- triclinic S2O7I3Cl3 (space group P1): DD-RSH-CAM with spin-orbit coupling calculated band gap 3.9 eV
- NiWN2 (space group P63/mmc): HSE06 calculated band gap 0.3 eV
- triclinic Na2Ba2W3O12 (space group P1): HSE06 calculated band gap 6.1 eV
- tetragonal RbAg5Te3 (space group P4/mmm): HSE06 calculated band gap 0.0 eV
- Zn2Be5Mn3S10 (space group P3m1): r2SCAN+rVV10 calculated band gap 1.7 eV
- monoclinic KBe2H5 (space group C2): HSE06 calculated band gap 5.9 eV
- hexagonal BaZn(CO3)F2 (space group P63/m): HSE06 calculated band gap 7.2 eV
- PaCoGe (space group Pnma): r2SCAN calculated band gap 0.1 eV
- orthorhombic Cs3FeO4 (space group Pba2): r2SCAN+U calculated band gap 0.9 eV
- plumboselite (Pb3O2(SeO3)): evGW0 calculated band gap 4.0 eV
- SbI3Cl6 (space group C2/m): HSEsol calculated band gap 2.3 eV
- RbVBr3 (space group P63/mmc): HSE06 calculated band gap 4.1 eV
- cubic tungsten(VI) oxide (space group I23): HSE06 calculated band gap 3.0 eV [lab value: WO3 (phase not stated): band gap 2.8 eV (indirect, approximate)]
- hexagonal manganese(II) oxide (space group P63/mmc): r2SCAN+U calculated band gap 2.1 eV [lab value: MnO (Fm-3m): band gap 3.9 eV]
- rhombohedral CoNbI6 (space group R3): r2SCAN+U+rVV10 calculated band gap 0.3 eV
- rhombohedral Bi2Te3 (space group R-3m), start: HSE06: GW (G0W0@HSE06) calculated band gap 0.9 eV [lab value: band gap 0.15 eV (0 K)]
- CoMn2O4 (space group Imma): r2SCAN+rVV10 calculated band gap 0.0 eV
- tetragonal Sc2GeF8 (space group P4/nmm): HSE06 calculated band gap 6.0 eV
- tetragonal LaBiO2Te (space group I4mm): HSE06 calculated band gap 1.5 eV
- rhombohedral rubidium tribromide (space group R-3m): HSE06 calculated band gap 3.0 eV
- orthorhombic Cu2ZnSiTe4 (space group Pmn21), spin-paired calculation: r2SCAN calculated band gap 0.7 eV [lab value: Cu2ZnSiTe4 (stannite, I-42m): band gap 1.47 eV (300 K, direct)]
- Ca2HgTeO6 (space group P-1): r2SCAN calculated band gap 2.0 eV
- hexagonal BaPbHgF6 (space group P-6): DD-r2SCANH with spin-orbit coupling calculated band gap 6.0 eV
- hexagonal RuRh2B3 (space group P63/mmc): r2SCAN calculated band gap 0.0 eV